Calculated properties

Task: estimate the N12 result for trigonal Pb₆SSe₄Te (P3m1) ((0001) in-plane biaxial strain of +1.2%).
Answer: volume 30 Å³/atom

Q: What does PBEsol give for tetragonal Pt-Ni compound Pt₄Ni₅ (I4/mmm)?
A: The volume is 13 Å³/atom.

Task: estimate the HSE06 result for orthorhombic Sn₃Zn₆In₂Sr₄Ge₅ (Fmm2) ((001) in-plane biaxial strain of -1.5%).
Answer: volume 23 Å³/atom

Experiment gives C10H14N4NiO10 (P-1) a volume of 9.80 Å³/atom (296 K, diffraction).
Q: What does rVV10 give for triclinic C₁₀H₁₄N₄NiO₁₀ (P1̄)?
A: The volume is 9 Å³/atom.

Task: estimate the r2SCAN result for cubic Cr-Ir compound Cr₂Ir (Fd3̄m) ((001) in-plane biaxial strain of +0.5%).
Answer: volume 12 Å³/atom

Q: What does LDA give for chalcopyrite CuBSe₂ ((100) in-plane biaxial strain of +1%)?
A: The volume is 16 Å³/atom.

Task: estimate the r2SCAN result for triclinic Sr₄PSbICl (P1).
Answer: volume 36 Å³/atom

Task: estimate the rev-vdW-DF2 result for trigonal SnTi₄Se₆Te₄ (P3m1).
Answer: volume 25 Å³/atom

Task: estimate the MACE-MPA-0 (machine-learned potential) result for triclinic Co-Cu-Ni compound Co₂Cu₂Ni (P1̄) (ordering with P1̄ symmetry, 61% of pairs unlike).
Answer: volume 11 Å³/atom

Q: What does PET-OMAD-S (machine-learned potential) give for Zn3STe2 (P3m1)?
A: The volume is 25 Å³/atom.

Q: What does r2SCAN give for tetragonal cesium rubidium platinum hydride (CsRbPtH₄) (I4̄m2)?
A: The volume is 23 Å³/atom.

Task: estimate the MS2 result for tetragonal lead aluminum tantalum oxide (Pb₂AlTaO₆) (P4/mmm).
Answer: volume 12 Å³/atom

Task: estimate the r2SCAN result for tetragonal titanium cobalt silicide (Ti₅CoSi₂) (P4̄m2).
Answer: volume 14 Å³/atom

Q: What does PBEsol give for orthorhombic ordered Sn₀.₅Ge₀.₃Si₀.₂ (Imm2)?
A: The volume is 28 Å³/atom.

Q: What does rev-vdW-DF2 give for monoclinic Pt₂Ti₂S₃Se₅ (Pm)?
A: The volume is 21 Å³/atom.

Q: What does r2SCAN give for Ca2LaInS4 (P2/m) (-2.4% biaxial strain in the (001) plane)?
A: The volume is 25 Å³/atom.

Q: What does mBEEF give for Heusler Pd₂YSb?
A: The volume is 19 Å³/atom.

Q: What does PBEsol give for tetragonal Pd₂Ni₂GeTi (P4mm)?
A: The volume is 14 Å³/atom.

Q: What does r2SCAN+rVV10 give for monoclinic GeClBr (C2/m) (at a pressure of 2 GPa)?
A: The volume is 26 Å³/atom.

Task: estimate the PBEsol result for PtPdSi2 (P21/m) (+3.6% biaxial strain in the (010) plane).
Answer: volume 15 Å³/atom

Q: What does r2SCAN give for rhombohedral B₇As₃Sb₄ (R3)?
A: The volume is 16 Å³/atom.

Task: estimate the PBEsol result for orthorhombic tungsten nickel silicide (WNi₂Si₃) (Pmc2₁) ((100) in-plane biaxial strain of -1.5%).
Answer: volume 12 Å³/atom

Task: estimate the PET-OMAD-S (machine-learned potential) result for hexagonal Pd-In-Sn compound Pd₃InSn₂ (P6̄m2).
Answer: volume 20 Å³/atom

Q: What does vdW-DF3-opt1 give for hexagonal yttrium iridium phosphide (YIrP) (P6̄m2)?
A: The volume is 18 Å³/atom.

Task: estimate the LDA result for Ca2AuO2Cl (R-3m) (+1% biaxial strain in the (0001) plane).
Answer: volume 18 Å³/atom

Q: What does LDA give for cubic cesium manganese oxide (CsMnO₂) (Fd3̄m)?
A: The volume is 19 Å³/atom.

Q: What does r2SCAN give for tetragonal Hf-Cr-Au compound HfCrAu₆ (P4/mmm) (remark: not the ground state)?
A: The volume is 18 Å³/atom.

Q: What does LDA give for trigonal Sn₃TiSSe₇ (P3m1) (at a pressure of 2 GPa)?
A: The volume is 22 Å³/atom.

Task: estimate the MACE-MPA-0 (machine-learned potential) result for W3MoO12 (Pmmm).
Answer: volume 14 Å³/atom

Q: What does PBEsol give for orthorhombic Au₂CaSiS₄ (I222) (remark: doubtful: it relaxed to a cell whose proportions differ from the given one's by over 8%)?
A: The volume is 22 Å³/atom.

In experiments on unstrained Fe (Im-3m), the volume is 11.73 Å³/atom (diffraction).
Q: What does PET-OMat-S (machine-learned potential) give for epsilon-iron (ε_[11̄00] = +2%, uniaxial)?
A: The volume is 10 Å³/atom.

Measurements on C16H11BrO (P21/c) at ambient pressure find a volume of 10.64 Å³/atom (153 K, diffraction).
Q: What does r2SCAN+D3(BJ) give for monoclinic C₁₆H₁₁BrO (P2₁/c) (at a pressure of 3 GPa) (remark: doubtful: the cell isn't fully relaxed)?
A: The volume is 9 Å³/atom.